First-principles data

compound & space group & case & experimental value & theory & E$_{vac}$ − E$_{VBM}$ [eV] \\
\hline
ScInS3 & Cmc21 & (010) surface, ending in S over InS, from the bulk band edges & - & r2SCAN+rVV10 & 6.50 \\
NaLaNiWO6 & P21/m & (100) surface, ending in 2 O over O and LaNiW, from the bulk band edges & - & HSE & 7.32 \\
defect chalcopyrite ZnGa2Te4 & I-4 & (001) surface, ending in half a plane of Ga over 2 Te, from the bulk band edges & - & r2SCAN+rVV10 & 5.11 \\
ScCrF$_{6}$ (100) surface & Fm$\bar{3}$m & terminated by F over ScCrF$_{4}$, from the bulk band edges & - & r2SCAN+U & 8.91 \\
Ag$_{5}$InF$_{8}$ (001) surface & C2/m & terminated by half a layer of Ag over F, from the bulk band edges & - & r²SCAN & 6.46 \\
BaTeO$_{3}$ (010) surface & P2$_{1}$/m & terminated by O over BaTeO, from the bulk band edges & - & r²SCAN & 6.01 \\
Ba$_{3}$SrS$_{4}$ (001) surface & P4/mmm & terminated by SrS over BaS, from the bulk band edges & - & r2SCAN+rVV10 & 5.10 \\
HgBeTe2(101) surface & I-42d, #122 & terminated by a half layer of Te over Hg, from the bulk band edges & - & HSE & 5.71 \\
Cs$_{2}$LiVO$_{4}$ (010) surface & Cmc2$_{1}$ & terminated by Cs over Cs and O, from the bulk band edges & - & HSE & 4.93 \\
Sr3WO6 & P21/c & (001) surface, ending in O over O and SrW, from the bulk band edges & - & r²SCAN & 5.61 \\
SrSnO$_{3}$ (121) surface & Imma & terminated by 2 O over O, from the bulk band edges & SrSnO3 (Pnma): ionisation energy 7.923 eV (film, 11 nm, in situ UPS) & r²SCAN & 6.85 \\
Mg$_{3}$Se$_{2}$S (010) surface & Cc & terminated by Mg$_{2}$SeS over Mg$_{2}$Se$_{2}$, from the bulk band edges & - & HSE & 6.83 \\